First-principles data

MACE-MPA-0 (machine-learned potential) gives Pb3ZrTi2O9 (Cmm2) (+4.5% shear strain between [010] and [100]) an E_strained − E_unstrained of 3.903 meV/atom and a shearing stress of 1.879 GPa. vdW-DF-C09 predicts that Al5P3As2 (R3m) has a cell volume per atom of 22 Å3/atom. PBEsol predicts that CoCuAl₃ (P3m1, #156) (under biaxial strain of +2% in the (112̄0) plane) has a cell volume per atom of 14 Å3/atom. MACE-MPA-0 (machine-learned potential) gives ThGa₂ (I4₁/amd, #141) (under biaxial strain of +0.8% in the (001) plane) a wavenumber of the lowest-lying optical phonon at the Brillouin zone centre (negative if imaginary) of 55.54 cm⁻¹. rVV10 predicts that Sn₄SSe₃ (Cc, #9) (remark: doubtful: the k-mesh, or the interpolation on it, may be too coarse) has a ΔHf of -0.5 eV atom⁻¹. HSE06@PBE gives Ga₃PAs₂ (Cm, #8) a computed E_gap of 1.3 eV. SevenNet-0+D3(BJ) (machine-learned potential) gives zinc silicon nitride (R3m, #160) a cell volume per atom of 11 Å3/atom. revPBE gives TaNBr (Cmmm) (at 6 GPa) a cell volume per atom of 17 Å3/atom. PBE+D4 gives In₄Se₃S (P3m1, #156) an electron effective mass of 0.08 mₑ. PBEsol gives chromia (R3̄c, #167) (under biaxial strain of -3% in the (0001) plane) a computed smallest direct gap of 1.144 eV. Experiment gives Cr2O3 (corundum, R-3c) a smallest direct gap of 3.2 eV (film, 300 K, UV-Vis-IR absorption). PBEsol gives Cd₄SSe₂Te (P3m1, #156) a ΔHf of -0.5 eV atom⁻¹. PBEsol predicts that In2AsP (P-4m2) (+2.4% biaxial strain in the (001) plane, other dimensions held) has a wavenumber of the lowest-lying optical phonon at the Brillouin zone centre (negative if imaginary) of 60.38 cm⁻¹. r2SCAN gives SnCSe₄ (C2/m, #12) an electronic density of states near the Fermi level (within about 0.4 eV) of 0.343 states/eV per atom. HSE06 gives Zn₂SSe (R3m, #160) (pressure: 3 GPa) a computed smallest direct gap of 2.643 eV. PBEsol gives VGe₃ (Pm3̄n, #223) (+1.6% axial strain in the [111] direction) a unit-cell parameter a of 5.011 Å, a ρ of 7.096 g cm⁻³, an avg. NN distance rNN of 2.574 Å, a shortest Ge–neighbor distance in the first coordination shell of 2.506 Å, a longest Ge–X distance (X = first-shell neighbor) of 3.106 Å and an average strain perpendicular to the loading direction of -0.845 %. PBE+D3(BJ) gives Hf₂ZrSe₄Te₂ (C2/m, #12) (under biaxial strain of +2.4% in the (100) plane) a cell volume per atom of 27 Å3/atom. vdW-DF-cx gives fluorite MgF2 (Fm-3m) (-3% uniaxial strain along [110], other dimensions held) an electron effective mass of 0.49 mₑ. PBEsol gives Sc₂AlBN₄ (Pm, #6) a mean Sc-site bond distance (CN = 4) of 2.173 Å. SevenNet-l3i5+D3(BJ) (machine-learned potential) gives Al₂PAs (R3m, #160) (+0.75% axial strain in the [112̄0] direction) (remark: without LO-TO splitting) a top zone-centre optical mode of 420 cm⁻¹. PET-MAD-S 1.6 (machine-learned potential) gives LaAl₂Ge₂ (P3̄m1, #164) (under biaxial strain of +1.5% in the (0001) plane) an E_strained − E_unstrained of 3.461 meV/atom and a mean in-plane normal stress in the tension-positive convention of 1.628 GPa. PBEsol predicts that NbNi3 (Pmmn) (-3% biaxial strain in the (001) plane) has an electronic density of states near the Fermi level (within about 0.2 eV) of 0.624 states/eV per atom. PBEsol predicts that ilmenite-type zinc metastannate (R3̄, #148) (remark: without LO-TO splitting) has a top zone-centre optical mode of 606 cm⁻¹. rVV10 gives In₂B₃N₃As₂ (R3m, #160) (pressure: 1.5 GPa) (remark: doubtful) an electronic density of states near the Fermi level (within about 0.2 eV) of 0.173 states/eV per atom. PBEsol predicts that Sc₂In₂Al₃N₇ (R3m, #160) (under biaxial strain of -2% in the (0001) plane) has an electron effective mass of 0.49 mₑ. PBE predicts that ScNbSn4 (F222) (+1% biaxial strain in the (010) plane) has a cell volume per atom of 23 Å3/atom. r2SCAN predicts that GaCu₂ (I4/mmm, #139) (remark: doubtful) has a lattice parameter c of 8.097 Å. PBE predicts that Mo₃Fe₂CoC (Fd3̄m, #227) has a unit-cell parameter a of 11.03 Å. r2SCAN predicts that SbGaP2 (P3m1) (at 6 GPa) has an electronic density of states near the Fermi level (within about 0.2 eV) of 0.192 states/eV per atom and an average Fermi velocity of 5.420 10⁵ m/s. CHGNet 0.3.0 (machine-learned potential) gives carobbiite (potassium fluoride) (+1.5% axial strain in the [111] direction) an E_strained − E_unstrained of 0.347 meV/atom and an axial stress under uniaxial loading (tensile positive) of 0.385 GPa. PBE+D3(BJ) predicts that Sn₄S₅Se₃ (Cm, #8) (-1.5% axial strain in the [010] direction) has a longest Sn–X distance (X = first-shell neighbor) of 2.712 Å and an average strain perpendicular to the loading direction of 0.441 %. PBEsol predicts that Co2Ni3Si10 (I4/mmm) (-2.25% biaxial strain in the (001) plane, other dimensions held) has an electronic density of states near the Fermi level (within about 0.4 eV) of 0.157 states/eV per atom, an E_strained − E_unstrained of 16.73 meV/atom and a mean in-plane normal stress in the tension-positive convention of -9.925 GPa. PBE predicts that tetragonal CuMnAs has a ΔHf of -0.1 eV atom⁻¹.